Formula & Space group & System & measured & Theory & Result \\
\hline
orthorhombic AlAsO4 & C2221 & on the lattice of GaAsO4 & - & hybrid DFT (HSE06) & computed smallest direct gap 6.221 eV \\
tetragonal MgBa2N2 & I4/mmm & - & - & DFT-PBEsol & formation energy -0.45 eV per atom \\
K2NiF4-type SnBa2O4 & - & +1% uniaxial strain along [110] & - & hybrid DFT (HSE06) & computed smallest direct gap 4.748 eV; median energy of the optical transitions 10.48 eV; energy relative to the unstrained cell 0.683 meV/atom; uniaxial stress, positive in tension 1.519 GPa \\
tetragonal Pd2Ta3 & I4/mmm & -1.5% biaxial strain in the (100) plane & - & DFT-PBEsol & volume 16.2 Å³ per atom \\
Cd3MgS2Te2 & Pmm2 & +1.6% biaxial strain in the (100) plane, other dimensions held & - & MS2 & electron effective mass 0.13 electron masses \\
orthorhombic PtCuNb16 & Cmmm & +0.8% biaxial strain in the (010) plane & - & hybrid DFT (HSE06) & density of states within about 0.4 eV of the Fermi level 0.771 states/eV per atom; energy relative to the unstrained cell 1.439 meV/atom; mean in-plane stress, positive in tension 1.667 GPa \\
Cs2NaLaF6 & I4/m & - & - & DFT (r2SCAN) & formation energy -3.53 eV per atom \\
cubic CuBC4N4 & P-43m & +2% biaxial strain in the (110) plane & - & DFT (r2SCAN) & computed band gap 3.36 eV \\
SO2 & P42/mbc & - & SO2 (Aea2): refractive index 1.48 (film, at 670 nm, 85 K, two-angle laser interferometry) & HSE06+BSE & binding energy of the lowest direct exciton 1.966 eV; energy of the lowest bright exciton 4.354 eV; refractive index at 589 nm with excitons 1.893 \\
cubic Ga6Sr4O12S & I-43m & - & - & GLLB-SC & electron effective mass 0.48 electron masses \\
trigonal Ba2SrTe3 & P-3m1 & - & - & mTASK & computed smallest direct gap 3.874 eV \\
KNaSr2Cl6 & R3 & - & - & PET-OMAD-S (machine-learned potential) & shear modulus (Hill average) 7.26 GPa; Young's modulus (Hill average) 19.59 GPa; elastic constant C11 32.67 GPa; elastic constant C12 19.05 GPa; elastic constant C13 17.25 GPa; elastic constant C33 24.29 GPa \\